{"formula": "Sn₂ZrPb₃O₉", "sg": "Pmm2, #25", "case": "under biaxial strain of +1% in the (001) plane", "xc": "r²SCAN", "lattice parameter a [Å]": 4.149, "lattice constant b [Å]": 12.40, "lattice constant c [Å]": 4.139, "crystal density [g/cm3]": 8.535, "mean NN distance [Å]": 2.139, "minimum first-shell distance around O [Å]": 1.975}
{"formula": "B1 RbBr", "observed": "a = 6.889 Å (fcc, 298 K), density = 3.35 g/cm³ (single crystal, 300 K)", "xc": "GGA-PBEsol", "lattice parameter a [Å]": 6.863, "crystal density [g/cm3]": 3.398, "mean NN distance [Å]": 3.432, "minimum first-shell distance around Rb [Å]": 3.432, "maximum first-shell bond length around rubidium [Å]": 3.432}
{"formula": "Ir₂GeSi₂", "sg": "I4/mmm, #139", "xc": "GGA-PBEsol", "lattice parameter a [Å]": 4.076, "lattice constant c [Å]": 9.511, "crystal density [g/cm3]": 10.79, "mean NN distance [Å]": 2.499, "minimum first-shell distance around Ge [Å]": 3.107, "maximum first-shell bond length around germanium [Å]": 3.132}
{"formula": "Ge2VSbTe5", "sg": "P3m1", "xc": "rev-vdW-DF2", "lattice parameter a [Å]": 4.160, "lattice constant c [Å]": 16.67, "crystal density [g/cm3]": 6.355, "mean NN distance [Å]": 2.876, "minimum first-shell distance around V [Å]": 2.764, "maximum first-shell bond length around vanadium [Å]": 2.861}
{"formula": "ordered Mg₀.₅Zn₀.₅S₀.₅Se₀.₅", "sg": "P3m1, #156", "xc": "GGA-PBEsol", "lattice parameter a [Å]": 3.982, "lattice constant c [Å]": 13.10, "crystal density [g/cm3]": 3.704, "mean NN distance [Å]": 2.398, "minimum first-shell distance around Se [Å]": 2.447, "maximum first-shell bond length around selenium [Å]": 2.577}
{"formula": "α-B", "sg": "R-3m, #166", "case": "[1-100] axis strained uniaxially by +0.75%", "observed": "unstrained B (α-rhombohedral, R-3m): a = 4.91, c = 12.57 Å; unstrained B (β-rhombohedral, R-3m): density = 2340 kg/m³", "xc": "r²SCAN", "lattice parameter a [Å]": 4.925, "lattice constant c [Å]": 12.51, "crystal density [g/cm3]": 2.470, "mean NN distance [Å]": 1.721, "minimum first-shell distance around B [Å]": 1.668, "maximum first-shell bond length around boron [Å]": 2.034}
{"formula": "Pb₂Mg₂Ba", "sg": "P4/nmm, #129", "case": "under biaxial strain of +1.5% in the (001) plane", "observed": "unstrained Pb2Mg2Ba (CaBe2Ge2 type, P4/nmm): density = 6.5 g/cm³ (measured density); unstrained Pb2Mg2Ba (P4/nmm): a = 5, c = 12.11 Å (diffraction)", "xc": "GGA-PBEsol", "lattice parameter a [Å]": 5.009, "lattice constant c [Å]": 12.06, "crystal density [g/cm3]": 6.591, "mean NN distance [Å]": 3.079, "minimum first-shell distance around Ba [Å]": 3.806, "maximum first-shell bond length around barium [Å]": 3.931}
{"formula": "ordered Zr₀.₂₅Ti₀.₇₅O₂", "sg": "Cm, #8", "xc": "GGA-PBE", "lattice parameter a [Å]": 10.70, "lattice constant b [Å]": 3.871, "lattice constant c [Å]": 7.722, "crystal density [g/cm3]": 4.033, "mean NN distance [Å]": 1.938, "angle between the a and c axes of the conventional cell [°]": 110.9}
{"formula": "MnSe", "sg": "R-3m", "case": "at 2 GPa", "observed": "MnSe (Fm-3m) at ambient pressure: density = 5.45 g/cm³", "xc": "GGA-PBE", "lattice parameter a [Å]": 3.787, "lattice constant c [Å]": 9.234, "crystal density [g/cm3]": 5.817, "mean NN distance [Å]": 2.674, "minimum first-shell distance around Se [Å]": 2.674, "maximum first-shell bond length around selenium [Å]": 2.674}
{"formula": "Gd2InGe2", "sg": "P4/mbm", "observed": "a = 7.339, c = 4.23 Å (120 K, diffraction)", "xc": "PBE+U", "lattice parameter a [Å]": 7.500, "lattice constant c [Å]": 4.238}
{"formula": "Cd2TiSnO6", "sg": "R3", "case": "-1% biaxial strain in the (0001) plane", "xc": "GGA-PBEsol", "lattice parameter a [Å]": 5.326, "lattice constant c [Å]": 15.05, "crystal density [g/cm3]": 6.567, "mean NN distance [Å]": 2.017, "minimum first-shell distance around Ti [Å]": 1.904, "maximum first-shell bond length around titanium [Å]": 2.060}
{"formula": "Ti2TaVSi4", "sg": "Pmmm", "case": "+2.4% uniaxial strain along [100]", "xc": "GGA-PBEsol", "lattice parameter a [Å]": 3.566, "lattice constant b [Å]": 4.305, "lattice constant c [Å]": 7.389, "crystal density [g/cm3]": 6.439, "mean NN distance [Å]": 2.548, "minimum first-shell distance around Ta [Å]": 2.623}
{"formula": "Sn₃Cu₂Ni₆Pd", "sg": "P-3m1, #164", "case": "pressurized to 3 GPa", "xc": "GGA-PBEsol", "lattice parameter a [Å]": 4.169, "lattice constant c [Å]": 10.26, "crystal density [g/cm3]": 10.13, "mean NN distance [Å]": 2.509, "minimum first-shell distance around Ni [Å]": 2.486, "maximum first-shell bond length around nickel [Å]": 3.113}
{"formula": "AlMn₄SiO₈", "sg": "P-1, #2", "xc": "PBE+U", "lattice parameter a [Å]": 4.950, "lattice constant b [Å]": 6.309, "lattice constant c [Å]": 10.64}
{"formula": "In4Ga4P5As3", "sg": "Cm", "case": "Cm order with 50% unlike pairs", "xc": "GGA-PBE", "lattice parameter a [Å]": 14.30, "lattice constant b [Å]": 8.213, "lattice constant c [Å]": 7.145, "crystal density [g/cm3]": 4.709, "mean NN distance [Å]": 2.469, "angle between the a and c axes of the conventional cell [°]": 110.0}
{"formula": "SnGe₂Se₃", "sg": "C2/m, #12", "case": "under biaxial strain of +1.5% in the (010) plane", "xc": "GGA-PBE", "lattice parameter a [Å]": 21.60, "lattice constant b [Å]": 4.065, "lattice constant c [Å]": 7.243, "crystal density [g/cm3]": 5.546, "mean NN distance [Å]": 2.828, "minimum first-shell distance around Sn [Å]": 2.903}
{"formula": "W₃KO₉", "sg": "P6mm, #183", "case": "[0001] axis strained uniaxially by +1.6%", "xc": "GGA-PBE", "lattice parameter a [Å]": 7.456, "lattice constant c [Å]": 3.909, "crystal density [g/cm3]": 6.482, "mean NN distance [Å]": 2.038, "minimum first-shell distance around W [Å]": 1.930, "maximum first-shell bond length around tungsten [Å]": 1.958}
{"formula": "ordered SnS₁.₂₅Se₀.₇₅", "sg": "Cm, #8", "case": "under biaxial strain of -1% in the (001) plane", "xc": "GGA-PBEsol", "lattice parameter a [Å]": 12.64, "lattice constant b [Å]": 7.476, "lattice constant c [Å]": 7.373, "crystal density [g/cm3]": 5.030, "mean NN distance [Å]": 2.603, "minimum first-shell distance around Sn [Å]": 2.570}
{"formula": "Zr₄CN₃", "sg": "R-3m, #166", "case": "under biaxial strain of -2.4% in the (0001) plane", "xc": "GGA-PBEsol", "lattice parameter a [Å]": 3.165, "lattice constant c [Å]": 32.34, "crystal density [g/cm3]": 7.437, "mean NN distance [Å]": 2.262, "minimum first-shell distance around N [Å]": 2.256, "maximum first-shell bond length around nitrogen [Å]": 2.298}
{"formula": "Re3Te2Se2Br", "case": "sheet", "xc": "GGA-PBE", "lattice parameter a [Å]": 6.772, "lattice constant b [Å]": 6.945, "mean NN distance [Å]": 2.576, "z_max − z_min of the atomic positions [Å]": 8.346, "minimum first-shell distance around Br [Å]": 2.535, "maximum first-shell bond length around bromine [Å]": 2.535}
{"formula": "ZnFe₂LiAs₂", "sg": "P4mm, #99", "case": "[001] axis strained uniaxially by +1%", "xc": "GGA-PBE", "lattice parameter a [Å]": 3.871, "lattice constant c [Å]": 5.776, "crystal density [g/cm3]": 6.405, "mean NN distance [Å]": 2.427, "minimum first-shell distance around Fe [Å]": 2.347, "maximum first-shell bond length around iron [Å]": 2.737}
{"formula": "TiMoS4", "sg": "P-6m2", "case": "-1% uniaxial strain along [1-100]", "xc": "rev-vdW-DF2", "lattice parameter a [Å]": 3.217, "lattice constant c [Å]": 12.13, "crystal density [g/cm3]": 4.129, "mean NN distance [Å]": 2.413, "minimum first-shell distance around S [Å]": 2.410, "maximum first-shell bond length around sulfur [Å]": 2.425}
{"formula": "ordered W₀.₅Mo₀.₅S₀.₇₅Se₁.₂₅", "sg": "P3m1, #156", "xc": "PBE+D3(BJ)", "lattice parameter a [Å]": 3.228, "lattice constant c [Å]": 25.05, "crystal density [g/cm3]": 7.717, "mean NN distance [Å]": 2.478}
{"formula": "RbCd2AsS", "sg": "I-4m2", "xc": "GGA-PBE", "lattice parameter a [Å]": 4.694, "lattice constant c [Å]": 14.97, "crystal density [g/cm3]": 4.200, "mean NN distance [Å]": 2.695}